Computed values

Crystal  Space group  Case  Functional  Remark  Result  measured
CdS  P63mc  on the lattice of CdSe  PBE+D3(BJ)  without LO-TO splitting  highest optical phonon frequency at Γ 244 1/cm  CdS (F-43m): highest zone-centre phonon = 246 cm⁻¹ (film, 4.1 nm, 100 K, in situ resonant Raman)
AlBP2  Pmn21  -  GGA-PBEsol  -  ΔE vs. P3m1 order -76.16 meV per atom  -
A15 Mo3Ge  -  -  optB88-vdW  -  calculated VBM–CBM gap 0.00 eV  band gap = 0 eV (a metal, no gap)
Mg2ZnSTe2  P3m1  -  GGA-PBE  -  mean atomic volume 29.2 A^3/atom  -